Q: What does DFT-PBE give for CsAu3PCl (P3m1)?
A: The electron effective mass is 0.16 electron masses.

Q: What does DFT-PBEsol give for LiLa2TaO6 (P21/c) (-2% biaxial strain in the (001) plane) (remark: doubtful)?
A: The electron effective mass is 2.27 electron masses.

Task: estimate the DFT (LDA) result for InGaSeTe (Pbcm) (remark: doubtful: it includes the strain energy of another functional's geometry).
Answer: energy relative to the Ima2 order 0.732 meV/atom

Q: What does DFT-PBE give for ordered CuS0.5Se0.5 (P3m1) (at 15 GPa)?
A: The change in volume is -13.67 %.

Task: estimate the DFT-HSE06 result for In2GaN3 (P3m1).
Answer: calculated band gap 0.94 eV

Task: estimate the DFT-PBE result for YSc2In2N5 (R3m) (-3% biaxial strain in the (0001) plane).
Answer: strain normal to the (0001) plane 1.596 %

Task: estimate the SevenNet-0 (machine-learned potential) result for Li2NbBiO6 (R-3) (+4.5% biaxial strain in the (0001) plane).
Answer: volume 12.2 Å³ per atom

Task: estimate the TPSS result for GePb2C2 (R3m).
Answer: calculated band gap 0.00 eV

Experiment gives Zr3Hg (Pm-3n) a volume of 21.48 Å³/atom (diffraction).
Task: estimate the MACE-MPA-0 (machine-learned potential) result for Zr3Hg (Pm-3n).
Answer: volume 21.3 Å³ per atom

Task: estimate the PET-OMAD-S (machine-learned potential) result for Al6PAs3Sb2 (Cm).
Answer: lowest optical phonon at the zone centre (negative if imaginary) 51.88 cm⁻¹

Q: What does DFT-PBEsol give for TaNbN (P4/nmm) (-1% biaxial strain in the (110) plane)?
A: The density of states within about 0.2 eV of the Fermi level is 0.512 states/eV per atom, the energy relative to the unstrained cell is 4.415 meV/atom and the mean in-plane stress, positive in tension is -5.572 GPa.

Task: estimate the RPBE result for MoPt2Ni2Si4 (P3m1).
Answer: volume 15.5 Å³ per atom

Q: What does DFT-r2SCAN give for a 2D sheet of Al6Se5S?
A: The electron affinity is 3.79 eV.

Task: estimate the DFT-r2SCAN result for BaCd2P2 (P-3m1).
Answer: volume 25.8 Å³ per atom

Task: estimate the DFT-PBEsol result for MgY2NiAg (Cmmm) (remark: doubtful).
Answer: density of states within about 0.2 eV of the Fermi level 0.695 states/eV per atom

Q: What does DFT-PBE give for ordered Hf0.75Zr0.25O2 (P1)?
A: The formation energy is -3.42 eV per atom.

Task: estimate the DFT-PBE result for PbSnSe2 (R-3m).
Answer: shear modulus (Hill average) 28.45 GPa, Young's modulus (Hill average) 71.02 GPa, elastic constant C11 82.55 GPa, elastic constant C12 23.07 GPa, elastic constant C13 35.04 GPa and elastic constant C33 71.65 GPa

Task: estimate the DFT-PBE result for Mg3NiBi (P42/mnm).
Answer: volume 21.5 Å³ per atom

Q: What does SevenNet-0 (machine-learned potential) give for AuAg2Cl3 (Cmcm) (remark: doubtful: it relaxed to a cell whose proportions differ from the given one's by over 8%)?
A: The formation energy is -0.36 eV per atom.

Task: estimate the PBE+D3+SOC result for trigonal elemental selenium (P3121) (remark: doubtful: it relaxed to a cell whose proportions differ from the given one's by over 8%).
Answer: lowest optical phonon at the zone centre (negative if imaginary) 118.2 cm⁻¹

Q: What does DFT-PBEsol give for MgGaAlSe4 (I-4) (at 4 GPa)?
A: The volume is 22.8 Å³ per atom.

In the lab, GeTe (R3m) shows a formation enthalpy of -7.8 kcal/mol (298 K).
Task: estimate the MACE-MPA-0 (machine-learned potential) result for GeTe (P63/mmc) (remark: doubtful: it includes the strain energy of another functional's geometry).
Answer: formation energy -0.07 eV per atom

Task: estimate the MACE-MPA-0 (machine-learned potential) result for Fe7Pt (Im-3m).
Answer: lowest optical phonon at the zone centre (negative if imaginary) 102.1 cm⁻¹

Task: estimate the SevenNet-l3i5 (machine-learned potential) result for ordered Hg0.5Cd0.5Se (P3m1) (at 1 GPa).
Answer: lowest optical phonon at the zone centre (negative if imaginary) 25.56 cm⁻¹